Calculated properties

1. InGaN2 (P-4m2): PBE0-1/3 computed widest DOS gap near the Fermi level E_F 2.749 eV, computed energy gap between occupied and unoccupied states 2.749 eV; vs measured: In0.5Ga0.5N (alloy, wurtzite, P63mc): band gap = 1.75 eV (film, 295 K, optical absorption)
2. SrPbSe2 (P4/mmm), (110) surface, 18.4 Å film: LDA ionisation energy 4.56 eV
3. monoclinic CdAl8Mn3Si (Cm), well-separated dopants: PBEsol+DMFT largest persistent d-electron local moment in the paramagnet 1.281 μB, largest instantaneous d-shell magnetic moment 2.285 μB
4. monoclinic GaIn5P3As3 (Pm), magnesium substituting for indium (Mg_In) (site 2 of 5), substituted fraction x = 1/10: HSE06 (remark: doubtful) computed widest DOS gap near the Fermi level E_F 0.799 eV, total magnetization of the cell 0.000 μB, maximum atom-resolved spin moment 0.000 μB
5. monoclinic Pt3Pd5Te12 (Pm): OFR2 DOS near E_F (about ±0.4 eV) 0.396 states/eV per atom
6. orthorhombic Al6NiFe5 (Cmmm): PBEsol length of lattice vector a 4.025 Å, b lattice parameter 12.07 Å, lattice parameter c 5.679 Å, crystal density 6.018 g/cc, average nearest-neighbor distance ⟨d_NN⟩ 2.454 Å, minimum distance between any two atoms 2.443 Å
7. trigonal Rh2Sc3 (P-3m1): OFR2 computed energy band gap 0.00 eV
8. triclinic Al12Ga9In3Ge2As22 (P1), short dopant–dopant distance: HSE06 (remark: doubtful) computed widest DOS gap near the Fermi level E_F 0.839 eV
9. tetragonal Ba4SiGe3N8 (P-4): HSE06 50th-percentile optical transition energy 8.274 eV, enthalpy of mixing ΔH_mix from the I-42d end members BaSiN2 and BaGeN2 9.502 meV/atom
10. orthorhombic Co4Zr3Ge2Si2 (Immm), neutral silicon monovacancy (V_Si), supercell size: 33 atoms: MS-B86bl DOS near E_F (about ±0.4 eV) 0.687 states/eV per atom
11. (100) monoclinic Al2GaN3 surface (C2/m), t_film = 18.5 Å: HSEsol ionisation energy 5.33 eV
12. orthorhombic VY3O7 (C2221), neutral oxygen monovacancy (v_O) (site 1 of 5), supercell size: 44 atoms: HSE06 computed widest DOS gap near the Fermi level E_F 2.386 eV, computed energy gap between occupied and unoccupied states 2.386 eV, total magnetization of the cell 2 μB, maximum atom-resolved spin moment 0.802 μB
13. tetragonal V2ZnO4: MS0 (remark: not the ground state) DOS near E_F (about ±0.4 eV) 0.456 states/eV per atom, electron spin polarization in an energy window around E_F 99.96 %, maximum atom-resolved spin moment 1.854 μB; vs measured: ordered moment = 0.65 μB (for V, 1.8 K, neutron powder diffraction)
14. orthorhombic Al2Ga2ZnMgO8 (Imm2), neutral oxygen monovacancy (V_O) (next to 1 Al, 2 Ga and 1 Mg), 28-atom supercell, referenced to the pure elements: LDA (remark: doubtful: it includes the strain energy of another functional's geometry) formation enthalpy 6.30 eV
15. monoclinic HfTlS2F (P21/m), neutral sulfur monovacancy (V_S) (2-fold site), 30-atom supercell, referenced to the pure elements: PET-OMat-S (machine-learned potential) formation enthalpy 3.58 eV
16. Sc2V2GeSi (P4mm), Hf substituting for Sc (5-fold site), 25% Hf: MGGAC DOS near E_F (about ±0.4 eV) 0.670 states/eV per atom, electron spin polarization in an energy window around E_F -10.55 %, total magnetization of the cell 1.849 μB, maximum atom-resolved spin moment 0.237 μB
17. trigonal Mn3LiS4F2 (P-3m1), tin substituting for manganese (Sn_Mn) (next to 3 F and 3 S), substituted fraction x = 1/9: rVV10 energy of substitution 1.03 eV
18. Cs2CuAuI6 (I4/mmm), (100) surface, 8.1 Å film: r2SCAN specific surface energy 0.09 J/m²
19. trigonal RhKTe2 (P-3m1): r²SCAN+D3(BJ) V/N 27.6 Å3/atom
20. (11-20) rhombohedral BiYLaTe surface (R3m), t_film = 4.5 Å: LDA (remark: doubtful: it includes the strain energy of another functional's geometry) specific surface energy 0.89 J/m²
21. (001) orthorhombic TlAg2AsS4 surface (I222), t_film = 12.1 Å: rSCAN ionisation energy 5.49 eV
22. hexagonal zirconium diselenide (P63mc), 2D form, 4-layer: r²SCAN+D3(BJ) (remark: doubtful) ionisation energy 5.98 eV; vs measured: ZrSe2 (P-3m1): ionisation energy = 6.12 eV (single crystal, (001) face, photoemission)
23. TaSnS3Se (P3m1), Pb substituting for Sn, 1 in 4: LDA DOS near E_F (about ±0.4 eV) 0.302 states/eV per atom
24. (100) orthorhombic Zn2Mg3 surface (Immm), t_film = 8.8 Å: HSE03 (remark: doubtful) DOS near E_F (about ±0.2 eV) 0.432 states/eV per atom